Simulation summary

| formula | symmetry | system | lab value | functional | remark | result |
|---|---|---|---|---|---|---|
| orthorhombic ZrLi$_{2}$K$_{2}$Te$_{4}$ | No. 21 | - | - | r²SCAN | - | crystallographic density D$_{x}$ 3.665 g/cm3; average nearest-neighbor distance 2.993 Å; lattice parameter along the a axis 6.580 Å; b-axis length 14.55 Å; lattice parameter c 6.567 Å; K–neighbour distance averaged over the 18 closest atoms 4.197 Å |
| tetragonal ordered CdS$_{0.2}$Se$_{0.8}$ | No. 82 | - | - | GGA-PBEsol | - | electron band mass 0.06 mₑ |
| AgZnPO4 | I-4 | - | - | r²SCAN+D3(BJ) | - | lowest Γ-point phonon frequency excluding acoustic modes (imaginary reported as negative) 79.10 1/cm; mean electronic dielectric constant ε$_{∞}$ 2.913; static refractive index n(0) averaged over directions 1.707; linear birefringence (e-ray index minus o-ray index) -0.012 |
| tetragonal CdMgSi$_{2}$As$_{4}$ | No. 82 | -1.2% strain applied along the [110] axis | - | r²SCAN | - | lattice parameter c 10.90 Å; crystallographic density D$_{x}$ 4.342 g/cm3; average nearest-neighbor distance 2.423 Å; minimum distance from Mg to its nearest neighbors 2.597 Å; maximum distance from Mg to its first-shell neighbors 2.606 Å; average strain perpendicular to the loading direction 0.385 % |
| VSnS2Se2 | P-3m1 | +2% biaxial strain in the (0001) plane | - | HSE06+D3(BJ) | - | magnetic moment per atom 0.2 μB per atom |
| 1T-TaSe$_{2}$ | - | +1.6% strain applied along the [11$\bar{2}$0] axis | unstrained TaSe2 (P63/mmc): volume 21.58 Å³/atom (diffraction) | r²SCAN+D3(BJ) | - | cell volume per atom 22 Å3/atom |
| orthorhombic Pb$_{3}$SrSe$_{4}$ | No. 65 | - | - | GGA-PBEsol | doubtful | mean electronic dielectric constant ε$_{∞}$ 14.49; static refractive index n(0) averaged over directions 3.807 |
| monoclinic TiZrGe$_{2}$Si$_{2}$ | No. 5 | - | - | GGA-PBEsol | without LO-TO splitting | ω$_{max}$(Γ) 379 1/cm |